Simulation summary

r²SCAN+D3(BJ) run on In4Se3S in R3m, -1.6% biaxial strain in the (0001) plane finished: hole mass (harmonic mean over directions) = 0.232 m_e
DFT-PBEsol run on CdPbS2 in No. 140, at a pressure of 1.5 GPa (remark: doubtful: the gap is so narrow that the bands may be crossed or inverted) finished: computed smallest direct gap = 0.034 eV
DFT-PBE run on Ga2SeS, sheet, +1% biaxial strain in its plane finished: ionization energy = 5.9 eV
DFT-PBEsol run on CGeSn2 in No. 31 finished: density = 6.256 g/cm³, mean distance to the nearest neighbour = 2.298 Å, lattice constant a = 3.883 Å, lattice constant b = 7.996 Å, lattice constant c = 5.506 Å, mean distance from the Sn site to its first shell of neighbours = 2.242 Å
PET-OMat-S (machine-learned potential) run on FeNi in No. 8, under biaxial strain of -1% in the (001) plane finished: volume = 11 Å³/atom; vs experiment: unstrained FeNi (P4/mmm): volume = 11.49 Å³/atom (diffraction)
PET-OMat-S (machine-learned potential) run on VCuCl2F in P2/m (remark: not the ground state; without LO-TO splitting) finished: top optical phonon = 512 cm-1
DFT-PBE run on CrMnSc in No. 38 finished: lattice constant a = 8.003 Å, lattice constant b = 4.998 Å, lattice constant c = 8.631 Å
HSE06@PBE run on CdSe3Zn2 in No. 156 (remark: doubtful: differences from other cells or methods may come from unequal k-meshes, smearings or other settings) finished: computed band gap = 1.5 eV
DFT-r2SCAN run on germanium(IV) oxide in No. 92 finished: energy of formation = -1.7 eV/atom; vs experiment: GeO2 (phase not stated): formation enthalpy = -580 kJ/mol (298 K)
DFT-r2SCAN run on In3P2Sb in No. 44 finished: energy of formation = -0.3 eV/atom
DFT-PBE run on TiVO4 in Cm finished: shortest distance from V to another atom = 1.711 Å
DFT (LDA) run on Bi4CaMgMn2 in No. 25, at a pressure of 6 GPa finished: net moment = 0.0 μB/atom